| formula | space group | system | theory | remark | result | experiment |
|---|---|---|---|---|---|---|
| selenium | #152 | - | LDA | - | G$_{VRH}$ 26.44 GPa; Hill-averaged Young's modulus 64.73 GPa | shear modulus 9 GPa, Young's modulus 24 GPa |
| SrCaSn$_{2}$O$_{6}$ | #225 | under 7.5 GPa | r2SCAN | - | m$_{e}$* 0.26 m₀ | - |
| ScAlO3 | I4/mcm | - | r2SCAN | - | m$_{e}$* 1.19 m₀ | - |
| HfSnO4 | P21/c | - | r2SCAN | doubtful: it includes the strain energy of another functional's geometry | relative energy vs. the R$\bar{3}$m polymorph -140.6 meV per atom | - |
| indium monosulfide | #58 | +4.5% shear, axes [100] and [001] | MACE-MPA-0 (machine-learned potential) | doubtful: it relaxed to a cell whose proportions differ from the given one's by over 8% | strain energy E$_{s}$ 1.917 meV per atom; shearing stress 0.552 GPa | - |
| Ag1 La1 O6 V2 | P4/mmm | P = 8 GPa | PBE | - | a 3.796 Å; c lattice constant 7.602 Å; density ρ 6.739 g/cm^3; average distance from each atom to its closest neighbor 2.038 Å | - |
| GeAs$_{2}$S$_{2}$Te$_{2}$ | #160 | - | PBE | doubtful: the gap is so narrow that the bands may be crossed or inverted | calculated lowest direct band-gap energy E$_{dir}$ 0.169 eV | - |
| KSn$_{2}$Cl$_{5}$ | #140 | under 1 GPa | PBE | - | orientationally averaged effective hole mass (harmonic average) 1.432 m₀ | - |
| TiWN | #156 | - | r2SCAN | - | enthalpy of formation -0.87 eV/atom | - |
| arsenic | #221 | - | LDA | - | average DOS within approximately ±0.2 eV of the Fermi level 0.394 states/eV per atom; mean Fermi velocity ⟨v$_{F}$⟩ 16.74 10⁵ m/s | - |
| TaNbCN | #156 | +2.4% (0001) biaxial strain | PBE | - | average DOS within approximately ±0.2 eV of the Fermi level 0.449 states/eV per atom; mean Fermi velocity ⟨v$_{F}$⟩ 4.606 10⁵ m/s | - |
| MgCr$_{4}$O$_{8}$ | #216 | spin-unpolarized | LAK | doubtful | average DOS within approximately ±0.4 eV of the Fermi level 0.562 states/eV per atom | - |
| Zr$_{4}$SiC | #74 | +0.8% (001) biaxial strain | PBE | - | calculated bandgap 0.00 eV | - |
| Ag | R-3m | - | LDA | - | volume per atom 16.3 A^3/atom | Ag (Fm-3m): volume 16.87 Å³/atom (diffraction) |
| Ta2WCrN2 | P4mm | - | r2SCAN | - | volume per atom 11.7 A^3/atom | - |
| BiPd | #194 | +1.6% [1$\bar{1}$00] uniaxial strain | PBEsol | - | a 4.304 Å; c lattice constant 5.597 Å; density ρ 11.82 g/cm^3; average distance from each atom to its closest neighbor 2.817 Å; shortest bond length from Pd to its first coordination sphere 2.799 Å; largest Pd–ligand distance in the first coordination shell 2.845 Å | unstrained BiPd (P63/mmc): a = 4.23, c = 5.69 Å (diffraction); unstrained BiPd (sobolevskite, P63/mmc): density 11.88 g/cm³ (X-ray density) |
| La$_{3}$Mg | #221 | - | r2SCAN | - | incompressibility 30 GPa | - |
| δ-titanium dihydride | #225 | - | r2SCAN | - | average DOS within approximately ±0.2 eV of the Fermi level 0.552 states/eV per atom; mean Fermi velocity ⟨v$_{F}$⟩ 1.976 10⁵ m/s | - |
| Nb$_{3}$W$_{2}$Mo$_{2}$ | #42 | +2.25% equibiaxial strain in (001), other strain components zero | r2SCAN | - | average DOS within approximately ±0.2 eV of the Fermi level 0.695 states/eV per atom; strain energy E$_{s}$ 25.53 meV per atom; average in-plane stress (tensile positive) 10.76 GPa | - |
| wurtzite gallium(III) phosphide | - | +4.5% (11$\bar{2}$0) biaxial strain | HSE06@PBE | - | calculated lowest direct band-gap energy E$_{dir}$ 1.690 eV | GaP (P63mc): band gap 2.19 eV (nanostructure, film, 10 K, photoluminescence excitation) |
| NaBi3 | Pm-3m | - | MACE-MPA-0 (machine-learned potential) | - | lowest Γ-point phonon frequency excluding acoustic modes (imaginary reported as negative) 21.64 cm⁻¹ | - |
| WTiAl10 | P312 | - | PET-OMat-S (machine-learned potential) | - | G$_{VRH}$ 76.35 GPa; Hill-averaged Young's modulus 184.7 GPa; c$_{11}$ 187.2 GPa; c$_{12}$ 56.10 GPa; c$_{13}$ 63.30 GPa; c$_{33}$ 218.2 GPa | - |
| Mo2 Re1 S8 W1 | P3m1 | under biaxial strain of -1% in the (0001) plane | PBE+D3(BJ) | - | calculated bandgap 0.00 eV | - |
| gold | #229 | - | PBEsol | - | volume per atom 17.4 A^3/atom | Au (Fm-3m): volume 16.88 Å³/atom (293 K, diffraction) |